r2SCAN predicts that CoCu3Ga6 (P3m1) has a net spin moment of 0.0 μB/atom.
r2SCAN predicts that the (01-15) surface of Zr3Co8Al (R3m) has a surface energy σ of 2.4 J/m2.
HSE06 with spin-orbit coupling gives Mo3Bi10O24 (C2) a difference between the direct and fundamental band gaps (HSE06+SOC) of 0.04 eV and a HSE06 band gap reduction due to spin-orbit coupling of 0.20 eV.
r2SCAN gives WCr7Sr8O32 (P1) a calculated bandgap energy of 3.1 eV.
r2SCAN+rVV10 predicts that L21 GaNbCo2(211) surface has a surface energy σ of 3.0 J/m2.
r2SCAN predicts that the (10-10) surface of ScNbN2 (P63/mmc) has a surface energy σ of 2.4 J/m2.
r2SCAN predicts that Mn15Ni16Ag (Fm-3m) has a density ρ of 7.78 g/cm^3, a decomposition energy (negative if stable) of 20 meV per atom, a cohesive energy Ec of 4.19 eV/atom and an electronic density of states at the Fermi level N(EF) of 0.40 per eV per atom.
PBE0 gives cubic SnBaO3 a calculated direct gap Eg^dir of 3.77 eV, a density ρ of 7.22 g/cm^3 and a decomposition energy (negative if stable) of -29 meV per atom. Experimentally, it has a smallest direct gap of 3.1 eV (cubic perovskite, single crystal, optical transmission) and a density of 7.24 g/cm³.
r2SCAN+rVV10 gives InCdGeAs3 (Cm) a density ρ of 5.56 g/cm^3, a decomposition energy (negative if stable) of 29 meV per atom, a cohesive energy Ec of 3.05 eV/atom and an electronic density of states at the Fermi level N(EF) of 0.04 per eV per atom.
r2SCAN gives eta-carbide Co2W4C(100) surface a WF of 4.2 eV.
r2SCAN+U predicts that VScO4 (P-1) has a cell volume per atom of 14 Å^3/atom. Experiment gives VScO4 (I41/amd) a volume of 11.72 Å³/atom (diffraction).
r2SCAN gives the (011) surface of HfTi2N4 (Cmcm) a surface energy σ of 1.9 J/m2.
r2SCAN gives GaBeTa(20-1) surface (C2/m) a WF of 4.7 eV.
r2SCAN predicts that Ba2B10O17(10-1) surface (P-1) has an E_ads(H2O) on a metal or metalloid ion of -1.12 eV, an E_ads(NH3) on a metal or metalloid ion of -0.86 eV and an adsorption energy difference (H2O minus NH3) at a metal or metalloid cation site of -0.26 eV.
r2SCAN gives rhombohedral NbLiO3 (R3c) a direction-averaged CLTE at 300 K (full QHA with r2SCAN) of 14.0 ppm/K, an absolute ratio of negative- to positive-Grüneisen mode contributions to thermal expansion at 300 K, calculated with r²SCAN of 0.00 %, a r²SCAN coefficient of thermal expansion along the direction of lowest expansion at 300 K of 6.0 ppm/K and a maximum coefficient of linear thermal expansion in any direction at 300 K (r2SCAN) of 16.5 ppm/K. In the lab, NbLiO3 (R3c) shows a linear thermal expansion coefficient of 11.1 10⁻⁶/K (polycrystal, 293 K).
r2SCAN+U, at the ground state's structure predicts that Y3O4Br (Cmcm) has a Ce(III) 5d level depth below EC (est.) of 0.12 eV.
r2SCAN predicts that NiAs-type SnCu (P63/mmc) has a density ρ of 8.14 g/cm^3, a decomposition energy (negative if stable) of 10 meV per atom, a cohesive energy Ec of 3.54 eV/atom and an electronic density of states at the Fermi level N(EF) of 0.31 per eV per atom.
r2SCAN predicts that In5Pd6Ba3 (Pmmn) has a ΔHf of -0.6 eV/atom.
r2SCAN+rVV10 predicts that Hf5Si3N (P63/mcm) has a shear modulus of elasticity of 125 GPa and a modulus of elasticity of 302 GPa.
PBEsol gives Ir2LaBa3O9 (P63/mmc) a net spin moment of 0.0 μB/atom.
r2SCAN+rVV10 predicts that beta-GaTe has a bulk modulus K of 26 GPa. Measurements on GaTe (C2/m) find a bulk modulus of 30 GPa (lattice constants under pressure).
r2SCAN+U predicts that FeZnGe2O6 (C2/c) has a net spin moment of 0.0 μB/atom.
r2SCAN predicts that Al9Ni2Ba(10-10) surface (P6/mmm) (non-spin-polarized) has a WF of 3.3 eV.
r2SCAN+rVV10 gives the (11-1) surface of CuCd2InSe4 (Cm) a surface energy σ of 0.4 J/m2.